Simulation summary

Q: What does r2SCAN+SOC give for TiWRu2 in No. 63 (remark: doubtful: it includes the strain energy of another functional's geometry)?
A: The ΔHf is -0.31 eV/atom.

Q: What does PBEsol give for MnW2Co3Pt3Ni3 in No. 2 (remark: doubtful: it relaxed to a cell whose proportions differ from the given one's by over 8%)?
A: The ΔHf is -0.15 eV/atom.

Task: estimate the MS2 result for Pt7Mg in No. 225 (remark: doubtful: it includes the strain energy of another functional's geometry).
Answer: ΔHf -0.31 eV/atom
Measurements on Pt7Mg (Fm-3m) find a formation enthalpy of -211.2 kJ/mol (powder, 298 K, solution calorimetry in liquid tin).

Q: What does OFR2 give for CsRbAuBr in No. 216?
A: The ΔHf is -1.09 eV/atom.

Task: estimate the r2SCAN+rVV10 result for ordered Zr0.5Ti0.5As in No. 187.
Answer: ΔHf -1.20 eV/atom

Task: estimate the PBEsol result for HfCuGa in No. 71.
Answer: ΔHf -0.38 eV/atom

Task: estimate the PBEsol result for ZrNi2 in No. 227.
Answer: ΔHf -0.44 eV/atom

Task: estimate the r2SCAN+SOC result for HfC2 in No. 191.
Answer: ΔHf 0.78 eV/atom

Task: estimate the PBEsol result for Mg2La3In in No. 123.
Answer: ΔHf -0.23 eV/atom

Task: estimate the HSE06 result for Sc5Nb2O12 in No. 12.
Answer: ΔHf -3.31 eV/atom

Q: What does WC give for SrZnAs in No. 12 (remark: doubtful: it includes the strain energy of another functional's geometry)?
A: The ΔHf is -0.76 eV/atom.

Task: estimate the r2SCAN+D3(BJ) result for Sn2HfS3Se3 in No. 156.
Answer: ΔHf -0.91 eV/atom

Q: What does LDA give for Pt2CuAl in No. 99 (remark: doubtful: it includes the strain energy of another functional's geometry)?
A: The ΔHf is -0.46 eV/atom.

Q: What does r2SCAN+rVV10 give for Ru3PtAl4 in No. 47 (remark: doubtful: it includes the strain energy of another functional's geometry)?
A: The ΔHf is -0.89 eV/atom.

Task: estimate the PBEsol result for Li4CuAsBrCl in No. 44.
Answer: ΔHf -0.93 eV/atom

Q: What does PBEsol give for ZrMoN2 in P-6?
A: The ΔHf is -1.18 eV/atom.

Task: estimate the r2SCAN result for MgAgBi in P4/nmm.
Answer: ΔHf -0.12 eV/atom

Task: estimate the BEEF-vdW result for Ti2MoB2 in P4/mbm.
Answer: ΔHf -0.67 eV/atom

Q: What does PBEsol give for LaCoCu2 in R3m?
A: The ΔHf is -0.03 eV/atom.

Task: estimate the optB88-vdW result for Ti2Se in No. 194.
Answer: ΔHf -0.75 eV/atom

Task: estimate the SevenNet-0 (machine-learned potential) result for CaAl2O4 in No. 11.
Answer: ΔHf -3.07 eV/atom
As measured, CaAl2O4 (P21/c) has a formation enthalpy of -2320 kJ/mol (298 K, thermochemical tables).

Task: estimate the MACE-MPA-0 (machine-learned potential) result for RuAgZn2 in No. 123.
Answer: ΔHf -0.03 eV/atom

Task: estimate the r2SCAN result for Mo3Ru in No. 71.
Answer: ΔHf 0.12 eV/atom

Task: estimate the LDA result for Cu2As in P4/nmm (remark: doubtful: it includes the strain energy of another functional's geometry).
Answer: ΔHf 0.02 eV/atom